{"compound": "hemimorphite (Zn₄Si₂O₇(OH)₂·H₂O)", "method": "PBE", "V/N [Å³/atom]": 12.0, "measured": "volume = 11.53 Å³/atom (diffraction)"}